Rb4CdCl6 (R-3c): calculated and measured properties

Formation energy: experiment: -2180 kJ/mol, or -2.054 eV per atom (formation enthalpy, by solution calorimetry) | calculated: r2SCAN+rVV10 -2.093 eV/atom; r2SCAN meta-GGA -2.03 eV/atom
Volume: experiment: 31.61 Å³/atom (diffraction) | calculated: r2SCAN meta-GGA 31.99 Å³/atom; r2SCAN+rVV10 30.86 Å³/atom
Lattice constant c: experiment: 15.564 Å (diffraction); 15.57 Å (K4CdCl6 type) | calculated: HSE06 hybrid DFT 15.71 Å
Lattice constant a: experiment: 12.442 Å (diffraction) | calculated: HSE06 hybrid DFT 12.62 Å